Computed values

Ba1 Ca1 O7 V2 (C2) | DFT-r2SCAN | volume 16.2 Å³ per atom
Si5 Sn1 (Cmmm) | DFT-PBEsol | lowest optical phonon at the zone centre (negative if imaginary) -72.58 cm⁻¹
As1 Br2 Pb4 Sb1 (I-4m2), biaxial ε_∥ = +1.5%, (001) plane | MS0 | energy relative to the unstrained cell 3.723 meV/atom | mean in-plane stress, positive in tension 1.266 GPa
3R-NbS2 | vdW-DF-cx | volume 18.9 Å³ per atom
C4H8N2O4 (C2/m), at 8 GPa | MN15-L | theoretical smallest direct gap 3.741 eV
Al4 As1 Ga1 Sb4 (Imm2), at 2 GPa | DFT-r2SCAN | hole mass (harmonic mean over directions) 0.197 m_e
Sc2Co3Al (P63/mmc) | DFT-r2SCAN (remark: doubtful: a missing or small moment may come from starting with too little spin, or none) | elastic constant C33 236.2 GPa | elastic constant C44 36.97 GPa
Br2 La2 Sn1 (R-3m) | optPBE-vdW | bulk modulus 21 GPa
Fe2 Pb3 Rh8 Sn1 Zn2 (I4/mmm) | PBEsol+DMFT | largest lasting moment of a d shell in the paramagnet 2.876 μB | largest instantaneous moment of a d shell 2.993 μB
K2 S1 Se3 Sr1 Zn2 (P1), P1 ordering, 44% unlike pairs | DFT-r2SCAN | electron effective mass 0.27 electron masses
WMoSe4 (Cmm2) | rev-vdW-DF2 | theoretical smallest direct gap 1.296 eV; vs observed: WMoSe4 (alloy, P63/mmc): smallest direct gap 1.56 eV (optical absorption at room temperature)
Se8 Ta1 W3 (P-6m2), (0001)-plane biaxial strain: +1.6%, cell clamped out of plane | DFT-r2SCAN | density of states within about 0.4 eV of the Fermi level 0.200 states/eV per atom